{"compound": "MnRu3B2C2", "space_group": "P-6m2, No. 187", "method": "DFT-PBEsol", "calculated band gap [eV]": 0.00}
{"compound": "boron phosphide (BP)", "space_group": "P-6m2, No. 187", "measured": "BP (F-43m): band gap = 2.0 eV (300 K)", "method": "PBE0@PBE", "calculated band gap [eV]": 1.62}
{"compound": "Si3CGe2", "space_group": "P3m1, No. 156", "system": "under 2 GPa pressure", "method": "TPSS", "calculated band gap [eV]": 0.00}
{"compound": "cubic lead zirconate", "system": "Pmmm initial structure", "method": "DFT-PBEsol", "calculated band gap [eV]": 2.32}
{"compound": "Pt3In7", "space_group": "Im-3m, No. 229", "method": "DFT (r2SCAN)", "calculated band gap [eV]": 0.00}
{"compound": "Sr2SnZrO6", "space_group": "Pmm2, No. 25", "system": "under 12 GPa pressure", "method": "HSE06@PBE", "calculated band gap [eV]": 5.21}
{"compound": "HfSSe", "space_group": "C2/m, No. 12", "system": "under 1.5 GPa pressure", "method": "GW (G0W0@PBE)", "remark": "doubtful: the step to a band edge, which was taken from another method's bands, may not hold here", "calculated band gap [eV]": 0.80}
{"compound": "ordered Sn0.5Si0.5C", "space_group": "P63mc, No. 186", "method": "HSE06@PBE", "calculated band gap [eV]": 1.96}
{"compound": "BaSrTi2O6", "space_group": "P4mm", "system": "-0.8% biaxial strain in the (001) plane", "measured": "BaSrTi2O6 (alloy, Pm-3m): band gap = 3.46 eV (film, optical absorption edge)", "method": "DFT-PBE", "calculated band gap [eV]": 1.87}
{"compound": "Ca2TiSnO6", "space_group": "I4/m, No. 87", "system": "lattice fixed to that of Sr2TiSnO6", "method": "DFT-PBEsol", "calculated band gap [eV]": 2.82}
{"compound": "4H-SiC", "space_group": "P63mc", "system": "-2.4% biaxial strain in the (0001) plane", "measured": "unstrained SiC (4H, P63mc): band gap = 3.26 eV (indirect)", "method": "HSE06@PBE", "calculated band gap [eV]": 2.99}
{"compound": "gamma-triphosphorus pentanitride", "system": "(001)-plane biaxial strain: -1.2%", "measured": "P3N5 (amorphous): optical gap = 5.1 eV (film, approximate value)", "method": "HSE06@PBE", "calculated band gap [eV]": 4.14}
{"compound": "inverse perovskite Sc3InN", "method": "MS2", "calculated band gap [eV]": 0.00}
{"compound": "Sc4InAl3N8", "space_group": "C2/m, No. 12", "system": "uniaxial [100] strain of +1%", "method": "DFT-PBE", "calculated band gap [eV]": 1.07}
{"compound": "θ-alumina", "system": "shear strain of +4.5% between the [010] and [100] directions", "measured": "unstrained Al2O3 (θ, C2/m): band gap = 7.4 eV", "method": "AM05", "calculated band gap [eV]": 4.41}
{"compound": "ordered InTe0.5Se0.5", "system": "nanosheet, under an in-plane biaxial strain of +2.25%", "method": "DFT-PBE", "calculated band gap [eV]": 0.92}
{"compound": "MgZnSn4O10", "space_group": "Amm2", "method": "DFT-PBEsol", "calculated band gap [eV]": 1.33}
{"compound": "ordered SnS1.75Se0.25", "space_group": "R3m, No. 160", "system": "(0001)-plane biaxial strain: +2.4%", "method": "DFT-PBEsol", "calculated band gap [eV]": 0.80}
{"compound": "titanium nitride bromide (TiNBr)", "system": "nanosheet", "method": "hybrid DFT (HSE06)", "calculated band gap [eV]": 1.55}
{"compound": "Mg2SeSO8", "space_group": "Amm2, No. 38", "method": "PBEsol+U", "calculated band gap [eV]": 3.39}
{"compound": "WZ aluminum arsenide", "measured": "AlAs (F-43m): band gap = 2.17 eV (298 K)", "method": "GW (G0W0@PBEsol)", "calculated band gap [eV]": 2.32}
{"compound": "In2GaAs3", "space_group": "Imm2, No. 44", "system": "shear strain of +6.75% between the [001] and [100] directions", "method": "HSEsol", "remark": "doubtful: the gap is so narrow that the bands may be crossed or inverted", "calculated band gap [eV]": 0.04}
{"compound": "BiSbSe2Te", "system": "nanosheet, uniaxial strain of +4% parallel to the shortest primitive vector", "method": "hybrid DFT (HSE06)", "calculated band gap [eV]": 1.09}
{"compound": "PtZnSn2", "space_group": "P-3m1, No. 164", "method": "DFT-PBE", "calculated band gap [eV]": 0.00}
{"compound": "Fe2PdPt3Ni2", "space_group": "Pmmm, No. 47", "method": "PW91", "calculated band gap [eV]": 0.00}
{"compound": "PtSi5C5Sn", "space_group": "P3m1, No. 156", "method": "DFT-PBE", "remark": "doubtful: the gap is so narrow that the bands may be crossed or inverted", "calculated band gap [eV]": 0.14}
{"compound": "RuCoNi2Si8", "space_group": "P2/m, No. 10", "system": "(001)-plane biaxial strain: -2.4%", "method": "DFT-PBE", "calculated band gap [eV]": 0.00}
{"compound": "Ba2ZrTiO6", "space_group": "Fm-3m, No. 225", "measured": "Ba2ZrTiO6 (alloy, Pm-3m): band gap = 3.3 eV (diffuse reflectance)", "method": "PBE0+D3(BJ)", "calculated band gap [eV]": 4.67}
{"compound": "rutile titanium dioxide", "space_group": "P42/mnm, No. 136", "system": "lattice fixed to that of NbO2", "measured": "unstrained TiO2 (rutile, P42/mnm): band gap = 3.05 eV (crystalline)", "method": "DFT-PBE", "calculated band gap [eV]": 2.02}
{"compound": "beta-Ga2Se3", "space_group": "Cc", "system": "-1.5% biaxial strain in the (001) plane", "measured": "unstrained Ga2Se3 (β, Cc): band gap = 1.98 eV (300 K, indirect, optical absorption)", "method": "DFT-PBEsol", "calculated band gap [eV]": 1.08}
{"compound": "ordered Ge0.5Si0.5O2", "space_group": "Cmmm, No. 65", "method": "PBEsol+U", "calculated band gap [eV]": 2.68}
{"compound": "ordered Mg0.125Zn0.875O", "space_group": "Pm, No. 6", "system": "uniaxial [001] strain of -1%", "method": "DFT-PBEsol", "calculated band gap [eV]": 0.88}